Simulation summary

crystal & symmetry & case & method & remark & highest zone-center phonon frequency [cm⁻¹] & lab value \\
\hline
Ag2AsS3 & Imm2 & - & HSE06 & doubtful: it relaxed to a cell whose proportions differ from the given one's by over 8%; without LO-TO splitting & 397 & - \\
2H delafossite CuAlO2 & - & -3.6% (11-20) biaxial strain, out-of-plane dimension fixed & r2SCAN+D3(BJ)-ATM & without LO-TO splitting & 943 & unstrained CuAlO2 (rhombohedral delafossite, R-3m): highest zone-centre phonon = 767.2 cm⁻¹ (Raman spectroscopy) \\
Ga2Te3 & I41md & +1.5% biaxial strain in the (001) plane, other dimensions held & r2SCAN & without LO-TO splitting & 249 & - \\
Ta2RuCu & Cmmm & - & SevenNet-0 (machine-learned potential) & doubtful: it relaxed to a cell whose proportions differ from the given one's by over 8%; without LO-TO splitting & 201 & - \\
Na2LiSb & F-43m & - & PBEsol & doubtful; without LO-TO splitting & 258 & - \\
cadmoselite (CdSe) & - & - & HSEsol & without LO-TO splitting & 191 & - \\
LaPdGa5 & P4/mmm & - & PET-OMAD-S (machine-learned potential) & without LO-TO splitting & 209 & - \\
ZrAuAg4 & P6/mmm & - & PBEsol & without LO-TO splitting & 193 & - \\
SrSnF6 & R-3 & - & PBEsol & without LO-TO splitting & 593 & - \\
ZrNi2Ag3 & P6/mmm & - & r2SCAN & without LO-TO splitting & 328 & - \\
TaVPt6 & Cmmm & - & PBEsol & without LO-TO splitting & 194 & - \\
Na3In2GaO6 & P-31m & -1% strain applied along the [0001] axis & r2SCAN & without LO-TO splitting & 534 & - \\